Task: estimate the r²SCAN+SOC result for V6WSn [Pm-3].
Answer: D(E) averaged from about 0.2 eV below to about 0.2 eV above E<sub>F</sub> 0.828 states/eV per atom

Task: estimate the GGA-PBEsol result for quaternary Heusler MnCoNiAl.
Answer: bulk modulus B<sub>0</sub> 186 GPa

Q: What does N12 give for Ga<sub>4</sub>Al<sub>2</sub>N<sub>4</sub>SbP [Cm]?
A: The E<sub>f</sub> is -0.24 eV atom⁻¹.

Q: What does GGA-PBEsol give for Ca<sub>2</sub>Au<sub>2</sub>SeTeF<sub>2</sub> [P4mm] (remark: doubtful: the gap is so narrow that the bands may be inverted)?
A: The m<sub>e</sub>* is 0.15 m_0.

Measurements on Al4CO4 (Cmc21) find a formation enthalpy of -2303 kJ/mol, or -2.652 eV/atom (powder, 298.15 K, vapour pressure measurements).
Q: What does GGA-PBEsol give for aluminum tetraoxycarbide (Al<sub>4</sub>CO<sub>4</sub>) [Cmc2<sub>1</sub>]?
A: The E<sub>f</sub> is -2.29 eV atom⁻¹.

Task: estimate the GGA-PBEsol result for A15 Mo3Sn [Pm-3n].
Answer: D(E) averaged from about 0.2 eV below to about 0.2 eV above E<sub>F</sub> 0.597 states/eV per atom, G<sub>Hill</sub> 111.0 GPa, E<sub>Hill</sub> 287.8 GPa, elastic stiffness constant C<sub>11</sub> 426.9 GPa, elastic stiffness constant C<sub>12</sub> 139.4 GPa and elastic stiffness constant C<sub>44</sub> 93.30 GPa

Q: What does GGA-PBEsol give for HfTiSe<sub>4</sub> [Pmn2<sub>1</sub>]?
A: The Debye temperature from elastic constants is 248.5 K.

Q: What does optB88-vdW give for Hf<sub>3</sub>NiN [Cmcm]?
A: The computed bandgap is 0.00 eV.

Q: What does PET-MAD-S 1.6 (machine-learned potential) give for NbCu<sub>2</sub> [Immm] (remark: doubtful: it relaxed to a cell whose proportions differ from the given one's by over 8%)?
A: The volume is 13.7 Å³/atom.

Q: What does r²SCAN+rVV10 give for WSnS<sub>2</sub>Se<sub>2</sub> [P-3m1]?
A: The volume is 21.9 Å³/atom.

Task: estimate the SevenNet-0 (machine-learned potential) result for LuTaN<sub>2</sub>O [Ima2].
Answer: volume 12.3 Å³/atom

Q: What does HSE06+D3(BJ) give for WMo<sub>3</sub>S<sub>8</sub> [P-6m2] (remark: without LO-TO splitting)?
A: The top zone-centre optical mode is 505 cm-1.

Task: estimate the PET-OMAD-S (machine-learned potential) result for In4GaSb5 [Imm2] (-1.2% biaxial strain in the (001) plane) (remark: without LO-TO splitting).
Answer: top zone-centre optical mode 202 cm-1

Task: estimate the SevenNet-l3i5 (machine-learned potential) result for GaB<sub>2</sub>P<sub>2</sub>Sb [P3m1].
Answer: G<sub>Hill</sub> 54.98 GPa, E<sub>Hill</sub> 136.6 GPa, elastic stiffness constant C<sub>11</sub> 147.1 GPa, elastic stiffness constant C<sub>12</sub> 46.97 GPa, elastic stiffness constant C<sub>13</sub> 47.41 GPa and elastic stiffness constant C<sub>33</sub> 232.5 GPa

Task: estimate the PET-MAD-S 1.6 (machine-learned potential) result for RbLi2Bi [R-3m, rhombohedral].
Answer: bulk modulus B<sub>0</sub> 15 GPa

Task: estimate the HSE06 result for CsRbTeF<sub>6</sub> [P3] ((0001) plane strained biaxially by +1%).
Answer: computed bandgap 6.29 eV